Simulation summary

[DFT-r2SCAN] strontium tungstate in I41/amd, No. 141, temperature: 300: lattice contribution to the c-axis thermal conductivity at 300 K from Boltzmann transport theory at the r2SCAN level = 3.57 W/m·K [experiment: SrWO4 (I41/a): thermal conductivity = 2.95 W/(m K) (along c, at 303 K, by the laser flash method, on a single crystal)]